Compound, Symmetry, System, Method, Remark, Calculated band gap [eV], measured
TaAs, No. 225, -, HSEsol, -, 0.00, -
K4HI3, P4/mmm, -, PBE0@PBE, -, 4.94, -
ordered Na₀.₇₅Li₀.₂₅NbO₃, No. 5, "+1.5% biaxial strain in (001), no Poisson relaxation", DFT-r2SCAN, -, 4.08, -
Cu₂O, No. 224, -, HSE06+D3(BJ), -, 2.12, band gap 2.17 eV (cuprite)
rutile GeO₂, -, uniaxially strained by -0.75% along [110], DFT-PBE, -, 1.23, "unstrained GeO2 (rutile, P42/mnm): band gap 4.68 eV (10 K, optical absorption)"
TiSSe, -, two-dimensional crystal, HSEsol, -, 1.20, -
Ge₂Pb₅C₅, No. 156, under 1 GPa, optB86b-vdW, -, 0.00, -
BaTi₂SnO₆, No. 123, at the lattice parameters of PbTi₂SnO₆, DFT-HSE06, -, 2.39, -
hexagonal GaInO₃, -, -, DFT-PBEsol, -, 1.49, "GaInO3 (β-Ga2O3 type, C2/m): band gap 3.3 eV (approximate)"
Ga₃As₂Sb, No. 8, "+1.6% uniaxial deformation along [001], cell otherwise fixed", DFT-PBE, -, 0.00, -
W3Ta5, P2/m, on the lattice of W3Mo5, DFT-r2SCAN, -, 0.00, -
Pt₂NiCu₉, No. 123, -, WC, -, 0.00, -
PbRuP₂, No. 160, under 6 GPa, revTPSS, -, 0.00, -
SnSi5C6, P3m1, -, HSE03, -, 1.34, -
SnCd₃Zn₄O₈, No. 8, -, DFT-HSE06, -, 1.39, -
ordered Mg₀.₂₅Hg₀.₇₅O, No. 156, -, r2SCANh, -, 0.00, -
InGaN2, P-4m2, -, PBE0@PBE, -, 1.97, "In0.5Ga0.5N (alloy, wurtzite, P63mc): band gap 1.75 eV (film, 295 K, optical absorption)"
SbNbH₈, No. 12, -, DFT (LDA), -, 0.00, -
SrSn₂, No. 191, -, PBEsol+D3(BJ), -, 0.00, -
ordered CdHf₀.₅Ti₀.₅O₃, No. 146, under biaxial strain of -1% in the (0001) plane, RPBE, -, 2.77, -
SrCoSi₂, No. 139, under 4 GPa, DFT-PBE, -, 0.00, -
CsRbMnH₆, No. 216, -, DFT-HSE06, "doubtful: the step to a band edge, which was taken from another method's bands, may not hold here", 4.44, -
ordered Sn₀.₅Ge₀.₂₅Si₀.₂₅, No. 21, -, DFT (LDA), -, 0.00, -
Pb₂YInTe₅, No. 4, -, HSE06@PBE, -, 1.71, -
Ruddlesden–Popper Sr₃V₂O₇, No. 139, "+2% uniaxial deformation along [001], cell otherwise fixed", rSCAN, -, 0.00, -
HfPtSe₄, No. 12, under biaxial strain of +3.6% in the (100) plane, r2SCAN+rVV10, -, 0.00, -
ordered Ge₀.₅Si₀.₅AlO₃, No. 187, under 3 GPa, RPBE, -, 0.00, -
Hf₂TiC₃, No. 164, -, LDA (VWN), -, 0.00, -
Sb3GaSe4Te2, -, sheet, PW91, "doubtful: the k-points may have missed a band edge, or a crossing of bands", 0.45, -
Si₂CGe, No. 31, "-2.25% biaxial strain in (001), no Poisson relaxation", DFT (LDA), -, 0.00, -
KBiO₃, No. 221, at the lattice parameters of KNbO₃, DFT-PBE, -, 0.00, unstrained KBiO3 (phase not stated): band gap 2.04 eV
MgGeN2, P3m1, at 8 GPa, DFT-PBE, -, 0.53, "MgGeN2 (Pna21): band gap 4.28 eV (film, optical transmittance)"